Calculated properties

WC-type niobium mononitride (strained +2.4% in shear between [1-100] and [11-20]) was studied in WC, where its DOS near EF (about ±0.2 eV) equals 0.119 states/eV per atom, its E_strained − E_unstrained equals 3.612 meV/atom and its tangential stress equals 4.518 GPa. Within GLLB-SC, MgTiGeO5 (space group Amm2) (+4.5% biaxial strain in the (100) plane) is found to have a calculated minimum direct band gap of 4.277 eV. TeSe (space group P4/mmm) (-0.75% uniaxial deformation along [110]) was studied in PBEsol+SOC, where its DOS near EF (about ±0.2 eV) equals 0.541 states/eV per atom, its average band velocity magnitude at EF equals 13.71 10⁵ m/s, its E_strained − E_unstrained equals 0.287 meV/atom and its uniaxial stress σ (positive in tension) equals -0.581 GPa. Within vdW-DF-cx, AgCu3O2 (space group R-3m) (at 16 GPa) is found to have a calculated energy band gap of 0.77 eV. MoWS3Se (space group Pm) was studied in r2SCAN+rVV10, where its lattice parameter along the a axis equals 5.550 Å, its lattice parameter b equals 3.205 Å, its c-axis lattice parameter equals 6.580 Å, its density equals 6.723 g/cc, its mean NN distance equals 2.424 Å and its β (conventional cell) equals 106.2 degrees. Within PET-OMAD-S (machine-learned potential), ZrMoN2 (space group P3m1) is found to have a bulk modulus B of 281 GPa. Within RPBE, Fe2IrPd (space group P4/mmm) (+1.6% biaxial strain in the (001) plane, other dimensions held) is found to have a total magnetic moment per atom of 0.00 μ_B/atom. Pb4SnS3Te2 (space group I4mm) (-2% uniaxial deformation along [110]) was studied in PET-MAD-S 1.6 (machine-learned potential), where its average volume per atom equals 29.5 Å3/atom. ordered Ge0.25Si0.75 (space group P3m1) was studied in CHGNet 0.3.0 (machine-learned potential), where its average volume per atom equals 21.2 Å3/atom. Within r2SCAN+D3(BJ), cubic CsPbBr3 (space group Pm-3m) is found to have a calculated minimum direct band gap of 1.867 eV. Within DFT-r2SCAN, Mg2PBr (space group P-6m2) is found to have a calculated minimum direct band gap of 1.294 eV. Within DFT-PBEsol, Mn2Co3Pt (space group Cmmm) is found to have an average volume per atom of 11.8 Å3/atom. TaHfC2 (space group P-6m2) was studied in PET-OMAD-S (machine-learned potential), where its formation energy from the elements equals -0.73 eV per atom. niobia (space group Pmmn) was studied in PET-OMat-S (machine-learned potential), where its average volume per atom equals 14.7 Å3/atom. Experiment gives Nb2O5 (C2/c) a volume of 11.91 Å³/atom (diffraction). Within DFT-r2SCAN, tantalum monoarsenide (space group I41md) (biaxially strained by +3% in the (110) plane) is found to have an E_strained − E_unstrained of 37.64 meV/atom and a mean in-plane normal stress in the tension-positive convention of 10.86 GPa. rock-salt chromium mononitride (space group Fm-3m) was studied in DFT-r2SCAN (remark: not the ground state), where its average band velocity magnitude at EF equals 2.594 10⁵ m/s, its degree of spin polarisation around EF equals 74.58 % and its highest spin magnetic moment among all atomic sites equals 2.861 μB. Experimentally, it has an ordered moment of 2.4 μB (for Cr, in the orthorhombic phase below the Néel point, by neutron diffraction).